First-principles data

Crystal & Symmetry & System & Method & Remark & Calculated E_gap [eV] & lab value \\
\hline
MnVO4 & P2_1/c & +1.6% biaxial strain parallel to (010) & WC & - & 0.0 & - \\
CdPbO2 & P4mm & - & rev-vdW-DF2 & - & 1.4 & - \\
NaLiCu2Se2 & Immm & -1% biaxial strain parallel to (001) & PBEsol & - & 0.8 & - \\
bismuth orthoniobate (BiNbO4) & Cmmm & external pressure of 4 GPa & HSE03 & - & 2.1 & BiNbO4 (Pnna): optical gap 3.08 eV (at an unstated temperature, by diffuse reflectance, on a polycrystal) \\
NaP2BiSe6 & P2_1 & +1% biaxial strain parallel to (001), zero out-of-plane strain & HSE06@PBE & - & 2.5 & - \\
BaSrZr2O6 & Fm-3m & - & HSE06@PBE & - & 5.1 & - \\
ZrTiSn2Se8 & P2/m & - & r2SCAN+rVV10 & - & 0.0 & - \\
hexagonal GST225 & P-3m1 & - & GW (G0W0 from PBE) & - & 0.5 & optical gap 0.5 eV (hexagonal) \\
Al4PAs3 & P-43m & uniaxially strained by -2% along [001] & PBEsol & - & 1.1 & - \\
iron thiophosphate (FePS3) & C2/m & +1.2% biaxial strain parallel to (001) & HSE06 & not the ground state & 2.7 & - \\
Ge4SSe2Te & Pm & - & rVV10 & - & 0.7 & - \\
In3GaAs4 & P-43m & -0.8% uniaxial strain along [111] & PBE & - & 0.0 & unstrained In3GaAs4 (alloy, F-43m): band gap 0.57 eV (13 K, photoluminescence) \\